Computed values

When Ir2Ag3LiO6 (C2/m) is measured, a = 5.275, b = 9.137, c = 6.483 Å (powder XRD, on the paper's own axes). PBE predicts that Ir₂Ag₃LiO₆ (C2/m) has a lattice parameter a of 5.348 angstrom, a unit-cell parameter b of 9.252 angstrom, a cell parameter along the c axis of 6.596 angstrom, a ρ of 8.574 g/cc, a mean nearest-neighbor separation of 2.060 angstrom and a conventional unit cell angle β of 105.8 deg.
PBE+U predicts that Co₂Mn₅BiO₁₂ (C2/m) has a maximum local spin moment of 4.000 μ_B.
PET-OMat-S (machine-learned potential) predicts that ordered Ta₀.₅Nb₀.₅MoCo₆ (P6̄m2) has a heat of formation of -0.14 eV/atom.
SevenNet-0+D3(BJ) (machine-learned potential) gives Cu₇InO₄ (P2/m) (remark: doubtful: it relaxed to a cell whose proportions differ from the given one's by over 8%) an isotropic shear modulus μ (Hill approximation) of 19.49 GPa and a Hill Young's modulus EH of 55.54 GPa.
MACE-MPA-0 (machine-learned potential) gives Ca2TiNbO6 (P4/mmm) (remark: without LO-TO splitting) a highest phonon wavenumber at q = 0 (without LO–TO splitting) of 611 cm-1.
PET-OMat-S+D3(BJ) (machine-learned potential) predicts that ordered AlAs₀.₅Sb₀.₅ (P3m1) has a bulk modulus B0 of 62 GPa.
SevenNet-l3i5 (machine-learned potential) predicts that TiHfCN (P4/mmm) has a heat of formation of -1.33 eV/atom.
TPSS gives MnP-type PtGe a near-Fermi-level density of states (DOS, window half-width ≈ 0.2 eV) of 0.241 states/eV per atom.
MACE-MPA-0 (machine-learned potential) gives TiZrVN₃ (P3m1) a mean atomic volume of 10.1 Å^3/atom.
rev-vdW-DF2 predicts that TaW3S2Se6 (Pm) has a near-Fermi-level density of states (DOS, window half-width ≈ 0.4 eV) of 0.256 states/eV per atom.
When unstrained ZnO (wurtzite, P63mc) is measured, the electronic permittivity is 3.7 (298 K). PBE predicts that rock-salt ZnO (Fm3̄m) (+1.5% biaxial strain in the (001) plane) has a frequency of the lowest Γ-point optical mode (negative values denote imaginary frequencies) of 154.1 cm-1 and an average electronic part of the relative permittivity of 5.595.
PBE predicts that Cu₃MnNi₄ (I4/mmm) (+1% biaxial strain in the (001) plane) has a strain perpendicular to the (001) plane of -1.448 %.
PBE gives ordered MnSe₀.₇₅Te₀.₂₅ (Pmm2) (-2.4% uniaxial strain along [100]) a maximum local spin moment of 3.914 μ_B, a ΔE vs. the undeformed cell of 2.948 meV per atom and a uniaxial normal stress (compression negative) of -1.807 GPa.
PBE predicts that VLi₃F₆ (R3̄) has a magnetization M of 0.20 Bohr magnetons per atom.
When CsCl (Pm-3m) is measured, the band gap is 8.3 eV. GW (G0W0 from PBE) gives rock-salt CsCl (Fm-3m) a theoretical Eg (direct) of 7.704 eV.
MACE-MPA-0+D3(BJ) (machine-learned potential) predicts that ordered RbTa₀.₅Nb₀.₅O₃ (Pm) has a frequency of the lowest Γ-point optical mode (negative values denote imaginary frequencies) of -97.69 cm-1.
LDA predicts that Sc₂Ge₂Te₅ (P3̄m1) (P-3m1 order with 14% unlike pairs) (remark: doubtful: it includes the strain energy of another functional's geometry) has a heat of formation of -0.68 eV/atom.
PBE predicts that AgTe (F4̄3m) has a near-Fermi-level density of states (DOS, window half-width ≈ 0.2 eV) of 0.895 states/eV per atom and an average vF of 5.431 10⁵ m/s.
PBE predicts that berlinite (AlPO₄) has a theoretical Eg (direct) of 5.767 eV.
PBE+D3(BJ) predicts that GaPI (P3̄m1) has a heat of formation of -0.01 eV/atom.
PBEsol predicts that Ta2SiGe (Pmm2) (remark: without LO-TO splitting) has a highest phonon wavenumber at q = 0 (without LO–TO splitting) of 374 cm-1.
PET-MAD-S 1.6 (machine-learned potential) predicts that Al₂In₄P₅As (Pmm2) has an isotropic shear modulus μ (Hill approximation) of 34.38 GPa, a Hill Young's modulus EH of 88.19 GPa, a polycrystalline Poisson's ratio ν (Hill average) of 0.283, a hardness (Vickers, empirical estimate) of 5.191 GPa, an aggregate compressional wave velocity VP of 5.178 km s⁻¹ and an isotropic aggregate VS of 2.849 km s⁻¹.
PBEsol predicts that ZnMg₅O₆ (P4/mmm) has a heat of formation of -2.59 eV/atom.
PBE gives GeSiO4 (Pmn21) (+1.6% biaxial strain in the (001) plane) a CBM effective mass of 0.34 m₀.
PET-MAD-S 1.6 (machine-learned potential) predicts that zinc-blende AlP (F-43m) (at 6 GPa) has a mean atomic volume of 19.2 Å^3/atom.
PBEsol predicts that HfW4C5 (P-6m2) has a near-Fermi-level density of states (DOS, window half-width ≈ 0.2 eV) of 0.359 states/eV per atom.
PBE predicts that ordered In₀.₅Ga₀.₅ (Aem2) (+1.2% uniaxial strain along [001]) has a near-Fermi-level density of states (DOS, window half-width ≈ 0.2 eV) of 0.250 states/eV per atom, a ΔE vs. the undeformed cell of 0.418 meV per atom and a uniaxial normal stress (compression negative) of 0.553 GPa.
PBE gives MoIrO6 (P4/mmm) a lattice parameter a of 3.795 angstrom, a cell parameter along the c axis of 7.594 angstrom, a ρ of 5.833 g/cc, a mean nearest-neighbor separation of 1.893 angstrom, a shortest Mo–X distance (X in the first shell) of 1.886 angstrom and a maximum first-shell Mo–neighbour separation r_max of 1.897 angstrom.
GFN1-xTB (tight binding) gives NbSi₅C₃Ge₃ (P3m1) (+2.4% biaxial strain in the (0001) plane) a mean atomic volume of 17.0 Å^3/atom.
PBEsol predicts that a sheet of SnSe (-2% biaxial strain in its plane) (remark: without LO-TO splitting) has a highest phonon wavenumber at q = 0 (without LO–TO splitting) of 190 cm-1.
MACE-MPA-0 (machine-learned potential) predicts that ordered Cs₀.₅K₀.₅NbO₃ (P4/mmm) (remark: without LO-TO splitting) has a highest phonon wavenumber at q = 0 (without LO–TO splitting) of 758 cm-1.
MACE-MPA-0 (machine-learned potential) predicts that Ni₈CAs (P4/mmm) has a heat of formation of 0.57 eV/atom.